First-principles data

We ran DFT (r2SCAN) on CdZn [Fd-3m] and found that its minimum optical phonon frequency ω_min at the Γ point (imaginary modes negative) is 78.00 cm-1.
We ran DFT (r2SCAN) on CoNi3Si8 [I4/mmm] and found that its mean atomic volume is 13 Å³ per atom.
We ran PBEsol0 on GeSi3C3Sn [C2] (+3% (001) biaxial strain) and found that its computed lowest direct bandgap is 1.740 eV.
We ran DFT (PBEsol) on wurtzite ZnTe [P63mc] and found that its mean atomic volume is 28 Å³ per atom. Measurements on it find a volume of 27.59 Å³/atom (diffraction).
When ScLuO3 [P3m1] (+0.8% (0001) biaxial strain) is calculated with DFT (LDA), the computed band gap is 3.6 eV.
When In3AlO6 [R3] (+1% biaxial strain in the (11-20) plane) is calculated with DFT (r2SCAN), the elastic strain energy is 1.796 meV atom⁻¹ and the mean in-plane stress σ∥ (positive = tensile) is 2.808 GPa.
We ran DFT (PBE) on O3-NaVS2 (remark: not the ground state) and found that its mean density of states in a window of roughly ±0.2 eV centred on EF is 1.029 states/eV per atom, its mean Fermi speed is 0.796 10⁵ m/s, its near-EF spin polarization is 100 % and its maximum spin magnetic moment on a single atom is 2.294 μB.
We ran DFT (PBE) on Ce4AuPdCu2 [Pmmm] (under 4 GPa pressure) and found that its unit cell dimension a is 4.161 Å, its unit-cell parameter b is 6.277 Å, its c is 6.244 Å, its ρ is 10.09 g/cm³, its average nearest-neighbor distance is 2.922 Å and its minimum distance from Pd to its nearest neighbors is 3.075 Å.